Simulation summary

formula, symmetry, system, method, remark, result, measured
CrPt₁₂Pd₃, "P4/mmm, no. 123", "iron incorporated on the platinum sublattice (Fe_Pt) (site 2 of 5), 4.17% Fe", r²SCAN, doubtful, density of states within about 0.4 eV of the Fermi level 1.211 states/eV per atom, -
Heusler TiCo₂Al, "Fm3̄m, no. 225", -, LDA, -, density of states within about 0.4 eV of the Fermi level 0.748 states/eV per atom; spin polarisation near the Fermi level 15.41 %; largest spin moment on one atom 0.361 μB, ordered moment = 0.35 μB (for Co)